tetragonal Ba3Mo2O7 (I4/mmm) / r2SCAN / bulk modulus B_0: 133 GPa
tetragonal SnGe2O6 (P42/mnm) / r2SCAN+rVV10 / bulk modulus B_0: 240 GPa
tetragonal LaOI (P4/nmm) / r2SCAN+rVV10 / a-axis lattice thermal conductivity at 300 K (r2SCAN, phonon BTE): 8.52 W/(m·K) / κ_lat,b (300 K, BTE, r2SCAN): 8.52 W/(m·K) / c-axis lattice thermal conductivity at 300 K from the Boltzmann transport equation with r2SCAN: 1.15 W/(m·K) / phonon mean-free-path at a normalised accumulated thermal conductivity of 0.5 at 300 K (Peierls–Boltzmann equation, r²SCAN): 32.4 nm / average lattice thermal conductivity κ_L at 300 K without isotope scattering (Boltzmann transport equation, r2SCAN): 6.06 W/(m·K) / 4ph share of heat-carrying phonon scattering at T = 300 K in vdW-corrected r2SCAN: 9.5 %
monoclinic Ag2HgGeSeS3 (Cm) / r2SCAN / EPC constant λ at a p-type doping level of 0.1 holes/atom (r2SCAN): 0.46 / r2SCAN ω_ln for hole doping of 0.1 per atom: 7.4 meV / superconducting critical temperature T_c at a hole doping of 0.1 per atom (anisotropic theory, r2SCAN): 0.6 K / r2SCAN superconducting transition temperature at a doping of 0.1 holes per atom: 0.5 K
orthorhombic Sr3Ga2N4 (Pnna) / HSE06 / ΔE_f: -0.63 eV per atom
rhombohedral Zn2Fe3CrO8 (R-3m), (01-12) facet / r2SCAN+U (remark: may be polar) / E_surf: 1.55 J m-2
famatinite Cu3SbS4 / r2SCAN, from the Fermi surface / ⟨ħω_p⟩: 0.98 eV
Pt2S3 (Cmmm) / HSE06 / calculated bandgap energy: 0.00 eV
hexagonal TbNi3CuB (P6/mmm) / r2SCAN / rigidity modulus: 74 GPa / tensile modulus: 193 GPa
monoclinic HgCd2S3 (Cc) / full matrix elements in PBEsol, on HSE06's bands / electron mobility calculated with full electron–phonon matrix elements: 640 cm²/(V s)
hexagonal SrIn2P2 (P63/mmc) / strained cells' levels (r2SCAN, without spin-orbit coupling) / deformation potential constant E_1 for electrons: 5.4 eV
cubic MgMo2O4 (Fd-3m) / HSE06, on the structure from r2SCAN+U+rVV10, of the electrons alone, at long wavelengths / refractive index anisotropy (Δn): 0.000 / optical refractive index: 2.229
tetragonal YThN2 (P4/mmm) / the Boltzmann equation for a metal (on r2SCAN's electron-phonon coupling, with PBEsol's spin-orbit correction) / electron λ_mfp (300 K, r2SCAN, any SOC correction applied): 10.5 nm / ρ_ph(300 K): 13.67 micro-ohm cm / r2SCAN square-wire resistivity ρ (w = 8 nm, T = 300 K, any SOC correction included): 27.8 micro-ohm cm / τ_Drude (300 K, r2SCAN, SOC-corrected where applicable): 11.8 fs / resistivity anisotropy ρ_max/ρ_min (r2SCAN, with any spin-orbit correction): 1.03 / ρ_ph(300 K) along the best-conducting direction (r2SCAN, SOC-corrected where applicable): 13.54 micro-ohm cm
BaGa4O7 (C2/c) / r2SCAN / average volume per atom: 15.0 Å³ per atom
cubic ordered Ba0.75Sr0.25O (Pm-3m) / r2SCANh / calculated bandgap energy: 3.25 eV
monoclinic LuYO2(O2) (Cm) / HSE06 (remark: without LO-TO splitting) / highest Γ-point phonon frequency: 995 cm-1
tetragonal SmPtSi (I41md) / r2SCAN / average volume per atom: 20.8 Å³ per atom
spinel CdRh2O4 / HSEsol / net magnetization: 0.00 Bohr magnetons per atom
rhombohedral CdAl2O4 (R-3), (11-20) facet / r2SCAN / E_surf: 1.16 J m-2
MgIn2S4 (Fd-3m), temperature: 600, doping: 19 / r2SCAN with spin-orbit coupling / electron conductivity effective mass at 600 K and a carrier concentration of 10¹⁹ cm⁻³: 0.41 m_e / peak thermoelectric power factor (PF) for electrons at 600 K with a constant relaxation time of 10 fs: 22.3 μW/(cm K²) / best-axis power factor S²σ at optimal electron doping at 600 K for a relaxation time of 10 fs: 22.3 μW/(cm K²) / m*_cond (10¹⁹ holes/cm³, 600 K): 2.61 m_e / peak thermoelectric power factor (PF) for holes at 600 K with a constant relaxation time of 10 fs: 59.6 μW/(cm K²) / maximum p-type power factor along the best axis at 600 K (τ = 10 fs): 59.6 μW/(cm K²)
eulytite (Bi4Si3O12) / HSE06 / calculated direct band gap: 5.40 eV / bandgap calculated with spin–orbit coupling (SOC): 4.73 eV [measured: optical gap 4.35 eV (single crystal, transmission cut-off wavelength)]
LuBiS3 (Pnma), temperature: 300 / r2SCAN / c-axis lattice thermal conductivity at 300 K from the Boltzmann transport equation with r2SCAN: 1.36 W/(m·K)
orthorhombic RuNbO4 (Cmmm) / r2SCAN / rigidity modulus: 85 GPa / tensile modulus: 229 GPa
triclinic Ba3Ga4O9 (P-1), temperature: 300, mass of: Ba, mass: 87.6 / Boltzmann equation in r2SCAN, with Ba's mass set to 87.6 / wave-like tunneling fraction of the lattice thermal conductivity at 300 K from the Boltzmann transport equation in r2SCAN with the mass of one element altered: 25.78 % / r2SCAN BTE 4ph share of heat-carrying phonon scattering at T = 300 K with mass substitution on one element: 23.2 % / κ-weighted median phonon MFP at 300 K with mass substitution on one element (Boltzmann transport, r2SCAN meta-GGA): 20.2 nm / r2SCAN phonon thermal conductivity in the a direction at 300 K from Boltzmann transport theory with one element's mass artificially altered: 1.61 W/(m·K) / r2SCAN lattice thermal conductivity κ_lat in the b direction at 300 K from the Boltzmann transport equation with one element's mass altered: 1.69 W/(m·K) / lattice thermal conductivity along the c axis at 300 K (BTE, r2SCAN, one element's mass modified): 1.75 W/(m·K)